Simulation summary

AgGeAs (P42/mmc) was studied in DFT-PBEsol, where its E_form equals 0.35 eV/atom.
ZnGeAl (P4mm) was studied in revTPSS (remark: doubtful: it includes the strain energy of another functional's geometry), where its E_form equals 0.15 eV/atom.
InYLiP2 (Pmmm) was studied in PBEsol+SOC, where its computed band gap equals 0.00 eV.
TaCo2 (Fd-3m) was studied in revTPSS, where its DOS within ~0.2 eV of EF equals 1.516 states/eV per atom.
Within rev-vdW-DF2, PbSnO2 (Cm) is found to have an effective mass of electrons of 0.33 m₀.
Within DFT-PBE, NiTi2ZrSi4 (Pm) is found to have a lattice parameter along the a axis of 5.130 Å, a b of 3.710 Å, a lattice parameter c of 6.335 Å, a crystal density of 4.962 g/cm^3, a mean nearest-neighbour distance of 2.470 Å and a conventional unit cell angle β of 96.50 deg.
titanium orthosilicate (P2) (uniaxial strain ∥ [010]: -1.2%) was studied in DFT-HSE06, where its computed band gap equals 5.31 eV.
Within DFT-PBE, FeBi2AlO6 (R3) (remark: doubtful) is found to have a mh* (harmonic average over directions) of 5.545 m₀.
Within DFT-PBE, Zn2CdSe3 (Cm) (Cm configuration) is found to have a volume per atom of 25.6 Å3/atom.
Within GW (G₀W₀@LDA), AlGaInP3 (P3m1) (+2% biaxial strain in (0001), no Poisson relaxation) is found to have a computed Eg (direct) of 1.623 eV.
Within DFT-PBEsol, Tl3AsSe2S (Cm) (+1.6% [001] uniaxial strain, lateral dimensions fixed) is found to have a mh* (harmonic average over directions) of 0.469 m₀.
Within revTPSS, hexagonal Ge2Bi2Te5 (P-3m1) ((0001) biaxial strain, ε = -0.5%) is found to have a computed Eg (direct) of 0.753 eV.
Within DFT-PBEsol, a sheet of WNbS2Se2 (+4.5% in-plane biaxial strain) (remark: doubtful) is found to have a work function φ of 5.88 eV.
Within DFT-PBEsol, NbAs (I41md) (+1% biaxial strain in the (001) plane) is found to have a volume per atom of 17.3 Å3/atom. Experimentally, unstrained NbAs (I41md) has a volume of 17.39 Å³/atom (diffraction).
Within PET-MAD-S 1.6 (machine-learned potential), Ti3HfO8 (C2/m) (+2% biaxial strain in (100), no Poisson relaxation) is found to have a strain energy Es of 14.05 meV/atom and a mean in-plane normal stress in the tension-positive convention of 9.954 GPa.
CoNi2Cu4 (Imm2) (+0.75% uniaxial strain along [010]) was studied in DFT-PBE, where its DOS within ~0.2 eV of EF equals 1.041 states/eV per atom, its spin polarization near the Fermi level equals -58.94 %, its highest spin magnetic moment among all atomic sites equals 1.626 Bohr magnetons, its strain energy Es equals 0.214 meV/atom and its uniaxial normal stress (compression negative) equals 0.820 GPa.
Within GFN1-xTB (tight binding), In3PAs2 (Imm2) (remark: without LO-TO splitting) is found to have a highest-frequency Γ mode without LO–TO splitting of 326 cm⁻¹.
Within MACE-MPA-0 (machine-learned potential), VMoB2 (I41md) is found to have a min. optical phonon freq. at Γ (imag. as negative) of 133.8 cm⁻¹.
Within PBE0@PBE, Al3InAs4 (Amm2) is found to have a computed band gap of 2.58 eV.
Within DFT-r2SCAN, NbScMg2O6 (P4/mmm) is found to have an effective mass of electrons of 0.34 m₀.
Within DFT-PBEsol, a sheet of WSe2 (+1% biaxial strain in its plane) is found to have a min. optical phonon freq. at Γ (imag. as negative) of 173.5 cm⁻¹.
Within PET-MAD-S 1.6 (machine-learned potential), Ti2Ba2N3F3 (Cm) ((010) biaxial strain, ε = +1.6%) is found to have a volume per atom of 14.8 Å3/atom.
PbSnO3 (Amm2) ((001) biaxial strain, ε = -3.6%) was studied in DFT-PBEsol, where its effective mass of electrons equals 0.28 m₀.
A sheet of ZrPtSe2Te2 was studied in DFT-r2SCAN (remark: doubtful), where its IP equals 5.00 eV.
Within DFT-r2SCAN, AlInGa4P4As2 (Cm) (+1% biaxial strain in the (100) plane) is found to have a mh* (harmonic average over directions) of 0.225 m₀.
Within DFT-r2SCAN, Cu4Ag2GaSn (Amm2) (+2% biaxial strain in the (010) plane) is found to have a first-shell Ag bond distance (max.) of 3.215 Å and an ε⊥ (normal to the (010) plane) of -3.471 %.
diplatinum silicide (I4/mmm) ((110) biaxial strain, ε = +2.4%) was studied in DFT-PBE (remark: without LO-TO splitting), where its highest-frequency Γ mode without LO–TO splitting equals 291 cm⁻¹.
Al3MoTi4 (Cm) was studied in WC (remark: doubtful: the average over energy may be far from the value at the Fermi level itself, and can even change the other way), where its DOS within ~0.2 eV of EF equals 0.808 states/eV per atom.
Within PET-OMAD-S (machine-learned potential), a sheet of ZrTe2 (+1% uniaxial strain along a shortest lattice vector, other dimensions held) is found to have a strain energy Es of 0.645 meV/atom and an in-plane uniaxial stress (+ tensile, − compressive) of 0.443 N/m.
NiCu3 (Pmmm) (-3.6% biaxial strain in the (001) plane) was studied in MEAM (force field), where its strain energy Es equals 27.04 meV/atom and its mean in-plane normal stress in the tension-positive convention equals -10.58 GPa.
TaSbO5 (Pmc21) was studied in DFT-PBEsol, where its E_form equals -2.10 eV/atom.
SnAuAg2 (P3m1) was studied in SCAN, where its average Fermi velocity equals 10.35 10⁵ m/s.